Simulation summary

Cs2ZnS2 (Ibam), +4.5% biaxial strain parallel to (001)
functional: HSE06@PBE
calculated lowest direct bandgap: 3.813 eV

ordered GaP0.375As0.625 (P2), uniaxially strained by -2.25% along [100], zero transverse strain
functional: r2SCAN meta-GGA
calculated lowest direct bandgap: 1.479 eV

ordered BaZr0.5Ti0.5O3 (P4mm), relaxed from P4mm
functional: HSE06 hybrid DFT
calculated lowest direct bandgap: 3.913 eV

ordered Na0.5Li0.5S (P63/mmc), -1.5% biaxial strain parallel to (0001)
functional: HSE06@PBE
calculated lowest direct bandgap: 1.856 eV

MoS2, sheet, uniaxially strained in-plane by +1.6%, normal to a shortest lattice vector, remaining dimensions unchanged
functional: HSE06@PBE
calculated lowest direct bandgap: 2.280 eV

ordered Ge0.375Si0.625 (Amm2), -1% biaxial strain parallel to (100)
functional: HSE06@PBE
calculated lowest direct bandgap: 1.010 eV

MgZn2O3 (Cm), +2.4% biaxial strain parallel to (100), zero out-of-plane strain
functional: HSE06@PBE
calculated lowest direct bandgap: 3.175 eV
experimental value: MgZn2O3 (alloy, P63mc): band gap = 3.99 eV (film, optical transmission)

3C-SiC, +3% biaxial strain parallel to (111)
functional: rSCAN
calculated lowest direct bandgap: 4.786 eV
experimental value: unstrained SiC (3C, F-43m): smallest direct gap = 6.0 eV (298 K)